Simulation summary

When Ga<sub>4</sub>Sb<sub>3</sub>N [#215] is calculated with DFT (r2SCAN), the lattice constant a is 5.734 Å, the density is 5.798 g/cm³ and the mean distance to the nearest neighbour is 2.293 Å.
We ran WC on L10 NiFe and found that its volume is 10.8 Å³/atom. Experimentally, it has a volume of 11.49 Å³/atom (diffraction).